Compound, Space group, System, observed, Functional, Remark, Result
K3ClBr2, P3m1, P3m1 order with 31% unlike pairs, -, PBE+D3(BJ), -, calculated band gap 4.4 eV
Si, #194, -, "Si (diamond cubic, Fd-3m): highest zone-centre phonon = 520 cm⁻¹ (single crystal, micro-Raman)", PBE, without LO-TO splitting, top zone-centre optical mode 250 cm^-1
B2NP, #25, -, -, rev-vdW-DF2, -, volume 12 Å³ per atom
alpha-GeTe, -, "biaxial ε_∥ = -1.6%, (0001) plane", -, PBEsol, -, calculated minimum direct band gap 0.433 eV
Sn4S5Se3, Cm, -, -, PBEsol+D3, -, CBM effective mass 0.36 m_0
Ti6CN5, #10, "ε_biax = +2.4% in the (001) plane, all other strains zero", -, PBE, -, mean density of states in a window of roughly ±0.4 eV centred on E_F 0.402 states/eV per atom
Ta2O5, Cmmm, started as P2/m, Ta2O5 (phase not stated): band gap = 3.9 eV, RPBE, -, calculated band gap 2.2 eV
IrAl3, #166, "ε = -2.4% along [1-100], all other strain components zero", -, vdW-DF-cx, doubtful, Fermi-surface average of v_F 6.448 10⁵ m/s
GaAlAsSb, #160, -, -, PBEsol, -, hole effective mass m_h* harmonically averaged over directions 0.110 m_0; Hill-averaged shear modulus G_H 34.84 GPa; Young's modulus (Voigt–Reuss–Hill average) 87.80 GPa; elastic stiffness c11 114.4 GPa; elastic stiffness c12 37.87 GPa
Ge3SiO8, #12, -, -, PBE, -, volume 9 Å³ per atom
Cd2Bi, P63/mmc, at 6 GPa, -, PBEsol, -, volume 23 Å³ per atom
Pt3Au, #221, -, -, MACE-MPA-0 (machine-learned potential), -, lowest zone-centre optic mode frequency (negative when imaginary) 97.23 cm^-1
rock-salt TiN, #225, "biaxial ε_∥ = +3%, (001) plane", -, LDA, without LO-TO splitting, top zone-centre optical mode 579 cm^-1
Zn8S5Se3, #156, "biaxial ε_∥ = +2%, (0001) plane", -, PET-OMat-S+D3(BJ) (machine-learned potential), -, strain energy per atom 7.201 meV/atom; average in-plane stress (σ_xx + σ_yy)/2 (tensile > 0) 2.690 GPa
Cu2O, Pn-3m, -, band gap = 2.0 eV (0 K), PW91, -, calculated band gap 0.6 eV
Zn6STe5, #115, -, -, HSE06@PBE, -, calculated minimum direct band gap 1.967 eV
Si5C3, #8, under +1.5% shear between [001] and [010], -, non-SCC DFTB (tight binding), -, strain energy per atom 1.092 meV/atom; shearing stress 0.790 GPa
Sn3Ge3N8, #146, -, -, PBEsol+D3(BJ), doubtful: it includes the strain energy of another functional's geometry, formation energy 0.0 eV atom⁻¹
SbFeO3, #160, under uniaxial strain of +1.5% in the [1-100] direction, -, LDA, -, c-axis length 6.714 Å; D_calc 6.657 g cm⁻³; average distance from each atom to its closest neighbor 1.929 Å; shortest O–neighbor distance in the first coordination shell 1.884 Å; maximum distance from O to its first-shell neighbors 2.091 Å; average transverse strain -0.444 %
BiSbTe3, -, atomically thin sheet, -, PBE, -, lowest zone-centre optic mode frequency (negative when imaginary) 32.39 cm^-1
Ag5CuSn2, Pm, -1% uniaxial strain along [001], -, LDA, -, volume 17 Å³ per atom
L12 Ni3Ge, -, at p = 8 GPa, -, PET-OMAD-S (machine-learned potential), -, volume 11 Å³ per atom
ScTe, #194, under uniaxial strain of +3% in the [11-20] direction, "unstrained ScTe (P63/mmc): volume = 24.71 Å³/atom (293 K, diffraction)", r²SCAN, -, volume 26 Å³ per atom
Ta3Co8Al, #160, at p = 10 GPa, -, PW91, doubtful: the result may have an error that comes from the set-up or the analysis, magnetization M 0.0 Bohr magnetons per atom